DFT results

Q: What does PBEsol+DMFT give for potassium manganese chloride (space group P2<sub>1</sub>/m, #11) (remark: not the ground state)?
A: The calculated bandgap energy is 5.12 eV.

Task: estimate the r2SCAN meta-GGA result for the (110) surface of MgSc3Pd2 (space group P4/mmm) (11.9 Å film).
Answer: calculated bandgap energy 0.00 eV

Task: estimate the HSE06 hybrid DFT result for Ag<sub>2</sub>La<sub>4</sub>HgSn (space group Pmmm, #47).
Answer: calculated bandgap energy 0.00 eV

Q: What does HSE06 hybrid DFT give for BaMgBi<sub>2</sub>O<sub>5</sub> (space group Immm, #71)?
A: The calculated bandgap energy is 2.55 eV.

Q: What does r2SCAN meta-GGA give for a slab model of the (110) surface of ZrAuZn<sub>2</sub> (thickness ≈ 9 Å, Ga substituted for the outermost Zn)?
A: The calculated bandgap energy is 0.00 eV.

Task: estimate the HSE06 hybrid DFT result for the (001) surface of Ba2SeTe (space group Pmmn) (9.6 Å film).
Answer: calculated bandgap energy 2.21 eV

Q: What does HSE06 hybrid DFT give for NaAsS<sub>2</sub> (space group C2/c, #15)?
A: The calculated bandgap energy is 2.11 eV.
Measurements on NaAsS2 (P21/c) find a band gap of 2.23 eV.

Task: estimate the r2SCAN+SOC result for a (11-20) slab of TaMo<sub>6</sub> (space group R-3, #148) (17.6 Å thick layer).
Answer: calculated bandgap energy 0.00 eV

Task: estimate the DFT (PBEsol) result for iron(II,III) sulfide (space group P6<sub>3</sub>/m, #176).
Answer: calculated bandgap energy 0.00 eV

Task: estimate the vdW-DF3-opt1 result for a (100) slab of TiCu<sub>4</sub> (space group Pnma, #62) (8.9 Å thick layer).
Answer: calculated bandgap energy 0.00 eV

Q: What does vdW-DF3-opt1 give for a (100) slab of Zn<sub>2</sub>GaNO<sub>2</sub> (space group Cmc2<sub>1</sub>, #36) (14.4 Å thick layer)?
A: The calculated bandgap energy is 1.26 eV.

Task: estimate the HSE06 hybrid DFT result for a slab model of the (010) surface of Al<sub>2</sub>BAs<sub>3</sub> (~11 Å thick, indexed on the ordered crystal's axes).
Answer: calculated bandgap energy 1.21 eV

Q: What does HSE06+D3(BJ) give for kermesite (antimony oxysulfide)?
A: The calculated bandgap energy is 1.90 eV.

Task: estimate the HSE06 hybrid DFT result for a (100) slab of CaNiRuGe<sub>2</sub> (space group I-4m2, #119) (6.0 Å thick layer).
Answer: calculated bandgap energy 0.00 eV

Task: estimate the HSE06 hybrid DFT result for BaAs3 (space group P21/c).
Answer: calculated bandgap energy 1.59 eV

Q: What does DFT-LDA give for an ultrathin sheet of BaRh<sub>2</sub>F<sub>12</sub> (space group P-1, #2) (1L)?
A: The calculated bandgap energy is 0.00 eV.

Q: What does HSE06 hybrid DFT give for a slab model of the (0001) surface of Ti<sub>4</sub>In<sub>3</sub> (approximately 12 Å in thickness, {0001}-oriented in the parent hexagonal frame, zinc in place of the outermost indium)?
A: The calculated bandgap energy is 0.00 eV.

Task: estimate the HISS result for a (010) slab of In<sub>2</sub>Al (space group Fddd, #70) (9.7 Å thick layer).
Answer: calculated bandgap energy 0.00 eV

Task: estimate the HSE06 hybrid DFT result for a (110) slab of ordered MgSe<sub>0.5</sub>Te<sub>0.5</sub> (space group P4/mmm, #123) (8.6 Å thick layer).
Answer: calculated bandgap energy 1.88 eV

Task: estimate the r2SCAN meta-GGA result for Ba2PdGe (space group R3m).
Answer: calculated bandgap energy 0.00 eV

Q: What does rMGGAC give for Rb2PdBrCl2I (space group Amm2)?
A: The calculated bandgap energy is 1.74 eV.

Q: What does HSE06 hybrid DFT give for a (100) slab of CaPt<sub>2</sub>GaSi (space group P4/nmm, #129) (8.3 Å thick layer)?
A: The calculated bandgap energy is 0.00 eV.

Q: What does HSE06 hybrid DFT give for the (100) surface of SrFeB (space group P4/nmm) (3.7 Å film)?
A: The calculated bandgap energy is 0.00 eV.

Q: What does rSCAN give for a (010) slab of MgPb<sub>2</sub>SSe<sub>2</sub> (space group Imm2, #44) (5.9 Å thick layer)?
A: The calculated bandgap energy is 1.45 eV.